First-principles data

Al6P3Sb2As (No. 5)
functional: PBE
a: 12.93 Å
cell length b: 5.770 Å
c-axis lattice parameter: 8.185 Å

NaBi (P4/mmm)
functional: PBEsol
a: 3.386 Å
c-axis lattice parameter: 4.844 Å
mass per unit volume: 6.935 g/cc
average distance from each atom to its closest neighbor: 3.386 Å
separation of the closest pair of atoms: 3.386 Å
experiment: a = 4.9 Å (L1_0, face-centred tetragonal cell), density = 6.65 g/cm³ (X-ray)

Cd3Se2Te (P3m1), (11-20) surface, 4.4 Å film
functional: HSEsol
calculated band gap: 2.73 eV

LaOBiTe2(110) (No. 129), 4.2 Å thick film
functional: r2SCAN+D4
remark: doubtful: the cells may differ in a second way, such as a distortion that only some of them made, so their differences needn't come from the stated change
electron affinity (EA): 4.08 eV

GaAl5N4As2 (P3m1), Si substituting for N (site 1 of 4), 1 in 16
functional: PBE+D3(BJ)
remark: doubtful: it includes the strain energy of another functional's geometry
substitution energy E_sub: 4.14 eV

Li2ZnCdAs2 (No. 115)
functional: PET-OMAD-S (machine-learned potential)
mean atomic volume: 18.5 A^3/atom

SnSi2S6 (No. 5)
functional: PBEsol
me*: 0.45 m_0

NbSnSeS3 (Pm), sheet, 2 layers
functional: PBE+D3(BJ)
cleavage energy: 0.42 J m⁻²

YInHf2O7 (No. 5)
functional: PBEsol
mass per unit volume: 6.591 g/cc
average distance from each atom to its closest neighbor: 2.000 Å
a: 6.785 Å
cell length b: 9.219 Å
c-axis lattice parameter: 5.485 Å
interaxial angle β in the conventional cell: 98.92 degrees

1T-niobium disulphide
functional: PBE+D3(BJ)
a: 3.321 Å
c-axis lattice parameter: 5.734 Å
mass per unit volume: 4.761 g/cc
average distance from each atom to its closest neighbor: 2.469 Å
mean layer spacing: 5.734 Å
experiment: NbS2 (P-3m1): a = 3.42, c = 5.938 Å (film, 293 K, synchrotron powder XRD); NbS2 (phase not stated): density = 4.4 g/cm³

CoRuSi4 (No. 123)
functional: PBEsol
electronic density of states near the Fermi level (within about 0.4 eV): 0.428 states/eV per atom

PbSn4SeTe4(100) (No. 107), 4.5 Å thick film
functional: PET-MAD-S 1.6 (machine-learned potential)
γ_surf: 0.17 J m⁻²